First-principles data

Crystal & Space group & Case & Theory & Remark & Theoretical lowest direct band-gap energy E$_{dir}$ [eV] & experimental value \\
\hline
Pb2SeS & P-4m2 & - & HSE06 & - & 1.267 & PbS0.5Se0.5 (alloy, Fm-3m): band gap 0.33 eV (300 K) \\
Al$_{2}$SeS & - & two-dimensional crystal & PBEsol & - & 2.591 & - \\
ZrSeTe & - & two-dimensional crystal & HSE06 & - & 1.240 & - \\
rhombohedral AlGaMgO$_{4}$ & R3m & pressurized to 9 GPa & WC & - & 3.255 & - \\
zinc-blende SiGe & F-43m & +1.12% shear strain between [110] and [001] & GW (G₀W₀@PBE) & - & 2.510 & - \\
trigonal In$_{8}$Te$_{3}$Se$_{3}$S$_{2}$ & P3m1 & - & PBEsol+D3 & doubtful: the gap is so narrow that the bands may be crossed or inverted & 0.027 & - \\
monoclinic HfPtSe$_{4}$ & C2/m & -1% (100) biaxial strain & r2SCAN+rVV10 & doubtful: the gap is so narrow that the bands may be crossed or inverted & 0.611 & - \\
tetragonal MgSn$_{5}$O$_{6}$ & P4mm & (001)-plane biaxial strain: +2.4%, cell clamped out of plane & r2SCAN+D3(BJ) & - & 1.813 & - \\
cubic SrTiO$_{3}$ & Pm-3m & starting from the Pm-3m structure & PBE0 & - & 4.404 & smallest direct gap 3.75 eV (cubic perovskite) \\
anatase (TiO$_{2}$) & - & pressurized to 3 GPa & HSE03 & - & 3.747 & TiO2 (anatase, I41/amd) at ambient pressure: smallest direct gap 3.5 eV \\
rhombohedral Sc$_{2}$I$_{3}$Br$_{3}$ & R3 & - & LDA & - & 2.273 & - \\
tetragonal CdF$_{2}$ & P4$_{2}$/mnm & -1.2% (001) biaxial strain & PBE0@PBE & - & 5.655 & unstrained CdF2 (Fm-3m): smallest direct gap 8.7 eV \\